compound & symmetry & case & method & calculated band gap [eV] & lab value \\
\hline
RuMnAs & P-62m, hexagonal & -3% biaxial strain in the (0001) plane, other dimensions held & PBE & 0.0 & - \\
LiHNb2O6 & R3, rhombohedral & - & AM05 & 3.0 & - \\
sillimanite (Al2SiO5) & - & - & PBEsol & 5.0 & band gap 9.1 eV (single crystal, XPS valence edge plus core-level electron energy loss onset) \\
AlGaIn2O6 & P-6m2, hexagonal & - & PBE+D3(BJ) & 1.6 & - \\
PdAgCu2 & P4/mmm & on the lattice of AuAgCu2 & revPBE & 0.0 & - \\
alpha-quartz-type carbon dioxide & - & at 10 GPa & PBEsol & 6.2 & - \\
rock-salt lithium bromide & - & at 5 GPa & LDA & 5.4 & LiBr (NaCl structure, Fm-3m) at ambient pressure: band gap 7.95 eV \\
Hf2S3Se & P3m1, trigonal & +3.38% shear strain between [0001] and [11-20] & HSE06 & 1.3 & - \\